Task: estimate the MACE-MPA-0 (machine-learned potential) result for AlCr₄CuS₈ in F-43m (+1% biaxial strain parallel to (111)).
Answer: cell volume per atom 17.8 Å^3/atom

Task: estimate the PBEsol result for AlLiS₂ in P3m1.
Answer: cell volume per atom 19.7 Å^3/atom

Task: estimate the optB88-vdW result for S₈SnWZr₂ in P3m1.
Answer: cell volume per atom 21.6 Å^3/atom

Task: estimate the revPBE+D3(BJ) result for Ga₂SeTe in R3m.
Answer: cell volume per atom 26.5 Å^3/atom

Task: estimate the PET-MAD-S 1.6 (machine-learned potential) result for BaS₆SrZr₂ in P-6m2 (external pressure of 0.5 GPa).
Answer: cell volume per atom 24.9 Å^3/atom

Q: What does GFN1-xTB (tight binding) give for GeSi₃Sn₂ in Imm2 (+2% strain applied along the [010] axis)?
A: The cell volume per atom is 25.7 Å^3/atom.

Q: What does LDA give for cubic CsI₃Pb (external pressure of 4 GPa)?
A: The cell volume per atom is 40.5 Å^3/atom.
Measurements on CsI3Pb (Pnma) at ambient pressure find a volume of 44.51 Å³/atom (295 K, diffraction).

Q: What does LDA give for zinc-blende CdS in F-43m?
A: The cell volume per atom is 24.1 Å^3/atom.
When it is measured, the volume is 24.81 Å³/atom (diffraction).

Task: estimate the TPSS result for Hg2SSe in R-3m.
Answer: cell volume per atom 22.7 Å^3/atom

Q: What does PBEsol give for Ta5Pt3Si8 in Pm?
A: The cell volume per atom is 14.9 Å^3/atom.

Q: What does SevenNet-l3i5 (machine-learned potential) give for GaInO₃ in R3c (-0.8% strain applied along the [11-20] axis)?
A: The cell volume per atom is 11.5 Å^3/atom.
Measurements on unstrained GaInO3 (P63/mmc) find a volume of 11.42 Å³/atom (diffraction).

Q: What does GFN1-xTB (tight binding) give for Mo₃ReS₈ in Pmm2 (+1% strain applied along the [010] axis) (remark: doubtful: it relaxed to a cell whose proportions differ from the given one's by over 8%)?
A: The cell volume per atom is 17.9 Å^3/atom.

Q: What does rigid-ion Morse (force field) give for BaO₆SrTi₂ in Pm (+1.5% strain applied along the [100] axis) (remark: doubtful)?
A: The cell volume per atom is 12.5 Å^3/atom.

Q: What does PBE give for Hg₂Pt in Fm-3m?
A: The cell volume per atom is 23.2 Å^3/atom.
As measured, Hg2Pt (P4/mmm) has a volume of 21.33 Å³/atom (diffraction).

Q: What does r2SCAN give for zincblende NRu?
A: The cell volume per atom is 11.7 Å^3/atom.

Q: What does PBE give for CSn in P6₃mc?
A: The cell volume per atom is 16.8 Å^3/atom.

Q: What does PET-MAD-S 1.6 (machine-learned potential) give for GePd₂Pt₂Si₃ in Pm?
A: The cell volume per atom is 15.3 Å^3/atom.

Task: estimate the MACE-MPA-0 (machine-learned potential) result for Br₃Mg₂PbSb in P4/mmm (external pressure of 1 GPa).
Answer: cell volume per atom 30.2 Å^3/atom

Q: What does PBEsol give for FeNbO₄ in Cmcm?
A: The cell volume per atom is 12.8 Å^3/atom.
In the lab, FeNbO4 (P2/c) shows a volume of 10.82 Å³/atom (diffraction).

Task: estimate the PBE result for O₃PbTi in Imma.
Answer: cell volume per atom 12.5 Å^3/atom
In experiments on O3PbTi (P4mm), the volume is 12.63 Å³/atom (diffraction).

Task: estimate the r2SCAN result for tetragonal Cl₆K₂Sn in P4/mnc (+3% strain applied along the [001] axis).
Answer: cell volume per atom 28.2 Å^3/atom
When unstrained Cl6K2Sn (P4/mnc) is measured, the volume is 27.61 Å³/atom (diffraction).

Q: What does PBE give for γ-AsLi₃O₄ (+0.75% biaxial strain parallel to (001))?
A: The cell volume per atom is 11.2 Å^3/atom.

Task: estimate the PBE result for Al₂PSb in P-4m2.
Answer: cell volume per atom 25.2 Å^3/atom

Task: estimate the SevenNet-l3i5 (machine-learned potential) result for GaAlO3 in R3c (+3% uniaxial strain along [0001]).
Answer: cell volume per atom 9.6 Å^3/atom